Calculated properties

compound	space group	case	method	calculated band gap [eV]	experimental value
Mg4AlGaO7	P63/mmc	-	r2SCAN meta-GGA	3.66	-
C16H15	P-1	-	rVV10	1.02	-
CrB$_{2}$	R$\bar{3}$m	+2.4% biaxial strain in the (10-10) plane, other dimensions held	HSE06 hybrid DFT	0.00	unstrained CrB2 (P6/mmm): band gap 0 eV (a metal, no gap)
Al$_{4}$InGaN$_{2}$	P$\bar{6}$m2	-	HSE06 hybrid DFT	0.00	-